Calculated properties

NiO₂ (nickel dioxide) [Pbcn] was studied in r2SCAN+U+rVV10, where its largest atomic moment equals 0.80 μB, its magnetisation equals 0.00 T, its size of the spin polarisation at Fermi level equals 100 % and its lead of parallel spins over the best other order equals 77.8 meV per magnetic atom. Within phonons alone in r2SCAN, at 300 K, LiMgSc₆Zr₄N₁₂ [Fmm2] (spin-orbit: if heavy) is found to have a phonon-limited resistivity at 300 K of 30.64 μΩ cm and a mean free path of electrons at 300 K in r2SCAN, with any correction for spin-orbit coupling of 14.1 nm. YScPo₂ [P3̄m1] was studied in DFT-r2SCAN, where its theoretical band gap equals 0.00 eV. Within DFT-r2SCAN, Sn₆Ge [P4₂/ncm] is found to have a shear modulus of 26 GPa and a Young's modulus of 64 GPa. SnSe₂ (tin diselenide) [I4̄2d] (temperature: 900, bands: hse06, carriers: holes, doping: 19) was studied in perturbation theory (r2SCAN), where its electronic permittivity, as AMSET was given it equals 6.3. Pd3Ga2O9 [C2/m] was studied in DFT-r2SCAN, where its shear modulus equals 31 GPa and its Young's modulus equals 80 GPa. RuOsB4 [P-6m2] was studied in time-dependent r2SCAN, where its main peak of electron energy loss by TDDFT equals 27.6 eV. Within DFT-r2SCAN, In₇SnO₁₂ [Pa3̄] is found to have a bulk modulus of 163 GPa. Be₂Al₃BS₈ [P4̄] was studied in DFT-HSE06, where its formation energy equals -1.05 eV per atom. MgZn₃O₄ [P3m1] (temperature: 300, grain: 20) was studied in Boltzmann equation in PET-MAD, on a structure that the potential relaxed and DFT didn't, where its mean lattice thermal conductivity at 300 K by the Boltzmann equation in a learned potential equals 36.27 W/(m K), its lattice thermal conductivity in its best direction at 300 K by the Boltzmann equation in a learned potential equals 40.53 W/(m K), its lattice thermal conductivity in its worst direction at 300 K by the Boltzmann equation in a learned potential equals 27.76 W/(m K), its ratio of the best direction's lattice thermal conductivity to the worst's at 300 K by the Boltzmann equation in a learned potential equals 1.46, its mean lattice thermal conductivity with one isotope of each element at 300 K by the Boltzmann equation in a learned potential equals 39.60 W/(m K) and its mean width of the phonons, as a share of their frequency, at 300 K by the Boltzmann equation in a learned potential equals 0.78 %. CrVWO₆ [P4₂nm] (double counting: following, bands: r2scan, kelvin: 600, wavelength: 633) was studied in r2SCAN+DMFT at 600 K with no U on the anions, where its reflectance at 633 nm by DMFT equals 22 %, its absorption coefficient at 633 nm by DMFT equals 9.9 per μm, its photon energy at which an insulator's absorption reaches 5 per μm by DMFT equals 1.3 eV and its solar absorptance of an insulator's 200 nm film by DMFT equals 76 %. Within DFT-r2SCAN, 1T-tantalum diselenide (wavelength: 633, thickness: 10) is found to have a least plasma energy over polarisations of 3.09 eV, a ratio of the second-greatest to the greatest of the three principal plasma energies of 1, a reflectance at 633 nm of 50 %, a plasmonic quality −ε1/ε2 at 633 nm of 0.34, a lightness L* of 70 and a redness a* of 4. AlSnF₅ [P2₁/c] was studied in DFT-r2SCAN, where its formation energy equals -3.22 eV per atom. TiNb₄MoAlSn [Pmm2] was studied in DFT-r2SCAN, where its shear modulus equals 49 GPa and its Young's modulus equals 133 GPa. In the lab, Cu3SbS4 (I-42m) shows a density of 4.52 g/cm³ (famatinite, given as specific gravity). famatinite Cu₃SbS₄ [I4̄2m] was studied in DFT-r2SCAN, where its density equals 4.72 g/cm³, its energy above competing phases equals 15 meV/atom, its cohesive energy equals 3.57 eV/atom and its states at Fermi level equals 0.12 per eV per atom. When VBO3 (R-3c) is measured, the net moment is 0.362 μB/atom (from static magnetisation). Within r2SCAN+U+rVV10, calcite-type vanadium borate is found to have a magnetic moment of 0.40 μB per atom.